{"compound": "LiSi2O3N", "space_group": "#7", "method": "r²SCAN", "volume per atom [Å³ per atom]": 11.2}
{"compound": "V2AgO5", "space_group": "#62", "method": "r2SCAN+U", "volume per atom [Å³ per atom]": 13.2}
{"compound": "InMoO6", "space_group": "#14", "method": "r2SCAN+rVV10", "volume per atom [Å³ per atom]": 12.8}
{"compound": "AlCo3Ce2H6", "space_group": "#166", "system": "without spin polarization", "method": "r²SCAN", "volume per atom [Å³ per atom]": 9.9}
{"compound": "CaCdSe2", "space_group": "P2/m", "method": "r²SCAN", "volume per atom [Å³ per atom]": 27.4}
{"compound": "ScPS4", "space_group": "P-1", "system": "no spin", "method": "r2SCAN+rVV10", "volume per atom [Å³ per atom]": 23.0}
{"compound": "SnGd2O5", "space_group": "#14", "method": "r2SCAN+rVV10", "volume per atom [Å³ per atom]": 12.7}
{"compound": "ThCoCl6", "space_group": "#163", "method": "r2SCAN+U+rVV10", "volume per atom [Å³ per atom]": 27.5}
{"compound": "vanadium dioxide(B)", "experiment": "volume 11.42 Å³/atom (diffraction)", "method": "r2SCAN+U", "volume per atom [Å³ per atom]": 11.4}
{"compound": "CdRuY4", "space_group": "#216", "method": "r²SCAN", "volume per atom [Å³ per atom]": 26.3}
{"compound": "HfSbPS6", "space_group": "P6322", "method": "r2SCAN+rVV10", "volume per atom [Å³ per atom]": 23.7}
{"compound": "AlSi5B23", "space_group": "#8", "method": "r2SCAN+rVV10", "volume per atom [Å³ per atom]": 9.7}
{"compound": "Sc4BBi2", "space_group": "#164", "method": "r²SCAN", "volume per atom [Å³ per atom]": 23.0}
{"compound": "CsAlPO4F", "space_group": "#143", "method": "HSEsol", "volume per atom [Å³ per atom]": 18.1}
{"compound": "HfGa2ZnS6", "space_group": "#12", "method": "r²SCAN", "volume per atom [Å³ per atom]": 22.3}
{"compound": "Ru2CaO5", "space_group": "#71", "method": "r²SCAN", "volume per atom [Å³ per atom]": 10.5}
{"compound": "Ga2Au2SiO4", "space_group": "#14", "method": "r²SCAN", "volume per atom [Å³ per atom]": 14.7}
{"compound": "MgCs2Te2", "space_group": "#115", "method": "r2SCAN+rVV10", "volume per atom [Å³ per atom]": 40.7}
{"compound": "Nb3N5", "space_group": "#12", "system": "without spin polarization", "method": "r²SCAN", "volume per atom [Å³ per atom]": 13.0}
{"compound": "Mn3Sn", "space_group": "Pm-3m", "experiment": "Mn3Sn (P63/mmc): volume 15.77 Å³/atom (diffraction)", "method": "r²SCAN", "volume per atom [Å³ per atom]": 17.0}
{"compound": "ZnCuMnP2", "space_group": "#26", "method": "r2SCAN+rVV10", "volume per atom [Å³ per atom]": 15.5}
{"compound": "PtSrAs2O5", "space_group": "#36", "method": "r²SCAN", "volume per atom [Å³ per atom]": 15.9}
{"compound": "Ga2S5", "space_group": "P21", "system": "no spin", "method": "r2SCAN+rVV10", "volume per atom [Å³ per atom]": 23.6}
{"compound": "Hg3As4O12Cl2", "space_group": "#2", "method": "r2SCAN+rVV10", "volume per atom [Å³ per atom]": 14.9}